MnS2Zn in P3m1 by PBEsol0 (remark: not the ground state) → calculated maximum gap around the Fermi energy 3.071 eV, calculated ε(lowest unoccupied) − ε(highest occupied) 3.071 eV, maximum spin magnetic moment on a single atom 4.453 μ_B
Ga5As2Sb3 in R3m, (11-20) surface, 8.5 Å film by DFT (PBEsol) (remark: doubtful: it includes the strain energy of another functional's geometry) → surface energy per unit area 0.56 J m-2
(110)-oriented NiPt3S4 surface in Pmmm, 9.0 Å film by SevenNet-0 (machine-learned potential) → surface energy per unit area 0.45 J m-2
InGaZnO4 in R3m, (11-20) surface, 4.9 Å film by vdW-DF-cx → electron affinity χ 4.72 eV
ClMg2P in P-6m2 by r2SCAN meta-GGA (remark: doubtful) → hole effective mass (harmonic mean over directions) 0.701 mₑ
Mg3O4Zn in Pm-3m by GW (G0W0 from PBE) → calculated energy band gap 4.46 eV
CNNbV in P3m1 by rev-vdW-DF2 (remark: doubtful: it includes the strain energy of another functional's geometry) → heat of formation -0.85 eV atom⁻¹
BiCoZr in F-43m by r2SCAN meta-GGA → lattice parameter a 6.184 angstrom, calculated density 10.09 g cm⁻³, ⟨d_NN⟩ 2.678 angstrom, shortest interatomic distance d_min 2.678 angstrom [experiment: a = 6.174 Å (polycrystal, X-ray diffraction)]